| Formula | Symmetry | System | measured | Functional | Remark | Result |
|---|---|---|---|---|---|---|
| WO₃ | Pm3̄m | -4.5% strain along [001], no Poisson relaxation | unstrained WO3 (P21/c): electron mass = 0.9 m_e (298 K, approximate value) | PBE | doubtful | electron effective mass 0.24 m_e |
| RuWO₅ | Amm2 | - | - | r2SCAN+rVV10 | doubtful: it includes the strain energy of another functional's geometry | formation energy -1.70 eV/atom |
| NiCu₂Zn | P4/mmm | - | - | PET-OMat-S (machine-learned potential) | - | formation energy -0.12 eV/atom |
| Hf₂NbMoC₄ | R3m | - | - | PBE | - | lattice constant a 3.215 Å; lattice constant c 31.18 Å; density 10.60 g/cm³; mean distance to the nearest neighbour 2.254 Å |
| Ba₂TiSnO₆ | P4/mmm | - | - | HSE06 | - | calculated band gap 4.09 eV |
| orthorhombic SiP₂ | Pbam | - | optical gap = 1.89 eV (300 K, optical absorption) | PBE+D3(BJ) | - | calculated band gap 0.64 eV |
| YLuO₃ | P3m1 | +2.4% strain along [0001], no Poisson relaxation | - | HSE06@PBE | - | calculated smallest direct gap 6.070 eV |
| ZrN | P6₃/mmc | +0.5% strain applied along the [0001] axis | - | PBEsol+SOC | - | density of states within about 0.2 eV of the Fermi level 0.387 states/eV per atom; mean Fermi velocity 4.570 10⁵ m/s |
| HfSn3O8 | Cmmm | -0.5% biaxial strain in the (001) plane | - | PBE | - | energy relative to the unstrained cell 0.684 meV/atom; mean in-plane stress, positive in tension -1.464 GPa |
| YSc₃Al₃N₇ | R3m | ε_biax = +3.6% in the (0001) plane | - | vdW-DF-cx | - | calculated band gap 0.30 eV |
| BaTiO₃ | Amm2 | - | - | SevenNet-l3i5+D3(BJ) (machine-learned potential) | - | energy relative to the C2221 structure -6.45 meV/atom |
| Cd₂AsI | R3m | - | - | PBEsol | - | shear modulus (Hill average) 7.56 GPa; Young's modulus (Hill average) 20.72 GPa; elastic constant C11 61.09 GPa; elastic constant C12 37.11 GPa; elastic constant C13 10.12 GPa; elastic constant C33 30.47 GPa |
| Cu8SbAs3 | Amm2 | - | - | PBE+D3(BJ)+SOC | - | density of states within about 0.4 eV of the Fermi level 0.332 states/eV per atom |
| LaYGa₂O₆ | R32 | pressure: 5 GPa | - | MACE-MPA-0 (machine-learned potential) | - | volume 11.5 Å³/atom |
| La₂PtSi₆ | Amm2 | ε_biax = -0.8% in the (001) plane | - | PET-OMat-S (machine-learned potential) | - | volume 20.4 Å³/atom |
| InGaS₂ | - | two-dimensional (2D) nanosheet, +1% uniaxial strain along the shortest lattice vector, other dimensions fixed | - | PBE | - | ionization potential 6.28 eV |
| MgZnO₂ | Pmc2₁ | -1% strain applied along the [100] axis | - | rigid-ion Morse (force field) | - | energy relative to the unstrained cell 0.352 meV/atom; uniaxial stress, positive in tension -0.949 GPa |
| W₂SSe₃ | P3̄m1 | P3̄m1 configuration, 20% heteroatomic pairs | - | PBE+D3(BJ) | - | formation energy -0.66 eV/atom |
| Li₂NbTaO₆ | R3̄ | - | - | PBE | - | lowest optical phonon at the zone centre (negative if imaginary) -113.4 cm⁻¹ |
| clausthalite (PbSe) | - | - | band gap = 0.28 eV (direct) | GW (G₀W₀@PBE) | - | calculated band gap 0.78 eV |
| KLaHfPbO6 | F-43m | - | - | r2SCAN | doubtful | hole mass (harmonic mean over directions) 1.395 m_e |
| SrCdF₄ | R3̄m | pressure: 12 GPa | - | PBEsol | - | volume 13.1 Å³/atom |
| MoCrO₆ | Amm2 | - | - | r2SCAN+rVV10 | - | electron effective mass 0.90 m_e |
| Pd | - | - | volume = 14.75 Å³/atom (diffraction) | r2SCAN | - | volume 15.0 Å³/atom |